DFT results

When cubic BTO (Pm-3m) (relaxed from Pm-3m) is calculated with MACE-MPA-0+D3(BJ) (machine-learned potential), the mean atomic volume is 13 Å3/atom. When BaTiO3 (Pm-3m) is measured, the volume is 12.87 Å³/atom (diffraction).
We ran PBE on aluminum tantalate (AlTaO4) (C2/m) ((001)-plane biaxial strain: -3.6%) and found that its mean atomic volume is 11 Å3/atom. Measurements on unstrained AlTaO4 (C2/m) find a volume of 11.73 Å³/atom (diffraction).
When the scandium gallium aluminum nitride ScGa2Al2N5 (R3m) (under an applied pressure of 5 GPa) is calculated with PBEsol, the mean atomic volume is 11 Å3/atom.
We ran HSE06 on MgCoO3 (R-3) and found that its net spin moment is 0.2 μB/atom.
When the titanium manganese sulfide TiMnS4 (P21/c) is calculated with HSE06, the max. atomic spin moment m_s is 3.605 μ_B.
We ran PBE on the vanadium nickel silicide V4Ni4Si7 (I4/mmm) and found that its max. atomic spin moment m_s is 0.330 μ_B.
We ran PBEsol on ReFeNi2 intermetallic (Pmmm) (remark: not the ground state) and found that its net spin moment is 0.0 μB/atom.
We ran PBEsol on BaPbZrHfO6 (Pmm2) and found that its m_h* (harmonic average over directions) is 0.617 m_0.
We ran PBEsol on the zirconium titanium nitride ZrTi3N4 (Pm-3m) (uniaxially strained by -1% along [001]) and found that its mean atomic volume is 10 Å3/atom.
When triclinic nickel metavanadate (uniaxial ε_[001] = +2%, ε_⊥ = 0) is calculated with PBEsol, the max. atomic spin moment m_s is 1.395 μ_B, the E_strained − E_unstrained is 2.509 meV per atom and the uniaxial stress (+ tensile, − compressive) is 3.790 GPa.
We ran r2SCAN on the scandium indium nitride ScIn2N3 (Cmc21) (uniaxial ε_[001] = +1%, ε_⊥ = 0) and found that its E_strained − E_unstrained is 0.759 meV per atom and its uniaxial stress (+ tensile, − compressive) is 1.907 GPa.
When Zn7S5Se2 (I-4m2) is calculated with PBEsol, the mean atomic volume is 20 Å3/atom.
We ran r2SCAN on InAl3As4 (Pm) and found that its average distance from the As site to its 4 nearest neighbors is 2.505 angstrom.
When MgY2NiAg intermetallic (Cmmm) is calculated with optB88-vdW (remark: doubtful: it includes the strain energy of another functional's geometry), the formation energy per atom is -0.4 eV/atom.
We ran PET-OMat-S+D3(BJ) (machine-learned potential) on a two-dimensional structure of In2SeS (biaxially strained in plane by +1.5%) and found that its E_strained − E_unstrained is 3.298 meV per atom and its mean in-plane 2D stress (positive = tensile) is 1.002 N/m.
When Mg3ZnCd2S3Se3 (Cm) (uniaxially strained by -3% along [010]) is calculated with HSE06@PBE, the theoretical E_gap is 2.6 eV.
We ran RPBE on iron(II) oxide (FeO) (Fm-3m) and found that its mean atomic volume is 10 Å3/atom. Experiment gives it a volume of 10.12 Å³/atom (298 K, diffraction).
We ran PBE on the strontium gallium tin hydride SrGaSnH (P3m1) and found that its calculated density is 5.092 g cm⁻³, its average distance from each atom to its closest neighbor is 2.203 angstrom, its unit cell dimension a is 4.488 angstrom, its lattice parameter c is 5.179 angstrom and its average distance from the Sn site to its 3 nearest neighbors is 2.703 angstrom. In experiments on SrGaSnH (P3m1), a = 4.483, c = 5.191 Å (diffraction).
We ran PET-OMat-S (machine-learned potential) on Mn6Co2CN (P4/mmm) and found that its elastic stiffness constant C44 is 44.41 GPa, its Poisson's ratio (Hill) is 0.278, its polycrystalline longitudinal sound velocity is 5.126 km/s, its speed of sound (shear waves, polycrystal) is 2.841 km/s and its Debye temperature Θ_D from the average sound velocity is 424.4 K.
We ran WC on the cobalt niobium oxide CoNbO4 (Cmmm) and found that its density of electronic states g(E) within roughly 0.2 eV on either side of the Fermi level is 0.346 states/eV per atom.
We ran PBE on KScRu2O6 (P4/mmm) (remark: without LO-TO splitting) and found that its highest optical phonon frequency at Γ is 807 1/cm.
When Au3TaSe3S (R3m) is calculated with SevenNet-l3i5 (machine-learned potential), the formation energy per atom is -0.4 eV/atom.
When the copper tantalum niobium sulfide Cu6TaNbS8 (P-42m) is calculated with PBEsol (remark: doubtful), the electron band mass is 1.25 m_0.
We ran PBEsol on PdCo2Ni intermetallic (P21/m) ((100)-plane biaxial strain: -1%) and found that its maximum first-shell Ni–neighbour separation r_max is 2.624 angstrom and its lattice strain perpendicular to the (100) planes is 0.868 %.